Task: estimate the r2SCAN+D3(BJ) result for the (100) facet of Ga2O3 in Pbcn (7.4 Å thick film).
Answer: electron affinity 3.62 eV
When Ga2O3 (C2/m) is measured, the electron affinity is 4 eV (single crystal, (100) face, photoemission spectroscopy).

Q: What does HSE12 give for Ge2Nb in P3_212?
A: The density of states within about 0.4 eV of the Fermi level is 0.271 states/eV per atom.

Task: estimate the optB88-vdW+U result for a substitutional Lu impurity at the Y site in Cu2O4Y in I4_1/a (1-in-4 replacement).
Answer: density of states within about 0.4 eV of the Fermi level 0.222 states/eV per atom, spin polarisation near the Fermi level 99.76 %, net spin moment of the cell 4 μB and largest spin moment on one atom 0.409 μB

Q: What does PET-OMat-S (machine-learned potential) give for a substitutional In impurity at the Ca site in AuCaScSe3 in P2_1/m (1-in-4 replacement)?
A: The substitution energy is 3.33 eV.

Task: estimate the DFT-r2SCAN result for a substitutional S impurity at the O site (site 1 of 3) in O5PW in C2/c (1-in-20 replacement).
Answer: density of states within about 0.4 eV of the Fermi level 0.320 states/eV per atom

Task: estimate the HSE06+D3(BJ) result for the neutral S vacancy (site 6 of 8) in MoS8TiW2 in P3m1 (supercell size: 48 atoms, reference: pure elements) (remark: doubtful: it includes the strain energy of another functional's geometry).
Answer: defect formation energy 4.23 eV

Q: What does PET-OMat-S (machine-learned potential) give for the (100) facet of Au2Mg2Y in I4/mmm (4.0 Å thick film)?
A: The surface energy is 0.85 J/m².

Task: estimate the r2SCAN+D3(BJ) result for SSeSn in C2/c.
Answer: calculated smallest direct gap 1.440 eV